rhombohedral BNT (space group R3, No. 146), biaxial ε∥ = +2.4%, (0001) plane
functional: HSEsol
computed minimum direct band gap: 3.895 eV
observed: unstrained Bi0.5Na0.5TiO3 (rhombohedral perovskite, R3c): band gap = 3.07 eV (powder, UV-vis absorption)